Calculated properties

| formula | symmetry | case | expt. | theory | remark | result |
|---|---|---|---|---|---|---|
| hexagonal MnLa4OSe6 | #186 | - | - | PBEsol+SOC | - | maximum local spin moment 4.218 μ_B; largest magnitude of the atomic orbital moment μL 0.018 μ_B |
| cubic AlRuCrHf | #216 | - | - | DFT (LDA) | doubtful: the moment doesn't fit the electron count, so bands are partly filled on this k-mesh | maximum local spin moment 2.645 μ_B |
| NpO2F2 | R-3m | - | - | rVV10+SOC | doubtful: differences from other cells or methods may come from unequal k-meshes, smearings or other settings | maximum local spin moment 0.846 μ_B; largest magnitude of the atomic orbital moment μL 0.561 μ_B |
| monoclinic copper(II) hexafluorozirconate(001) surface | #12 | 12.4-Å-thick slab | - | SCAN+rVV10 | - | maximum local spin moment 0.841 μ_B |
| orthorhombic GaCrMgS4 | #74 | - | - | DFT-r2SCAN | - | maximum local spin moment 2.886 μ_B |
| orthorhombic LMP | #63 | - | LiMnPO4 (Pnma): ordered moment = 4.29 μB (for Mn) | DFT-r2SCAN | not the ground state | maximum local spin moment 4.399 μ_B |
| orthorhombic WMnCa2N4 | #31 | - | - | EV93 | - | maximum local spin moment 4.200 μ_B |
| trigonal Ga23GeSe12S12 | #157 | - | - | DFT (LDA) | doubtful | maximum local spin moment 0.036 μ_B |
| monoclinic Ni5Pt5Co2 | #12 | - | - | HSEsol | - | maximum local spin moment 2.307 μ_B |
| rhombohedral CoAuS2(10-10) surface | #166 | 4.8-Å-thick slab | - | PBEsol+SOC | - | maximum local spin moment 0.843 μ_B; largest magnitude of the atomic orbital moment μL 0.035 μ_B |
| trigonal PbCoRuO6(11-20) surface | #149 | 10.1-Å-thick slab | - | DFT-r2SCAN | doubtful | maximum local spin moment 1.914 μ_B |
| monoclinic SnZnCu2O4 | #12 | neutral Zn vacancy, periodic cell with 32 atoms | - | DFT-r2SCAN | - | maximum local spin moment 0.236 μ_B |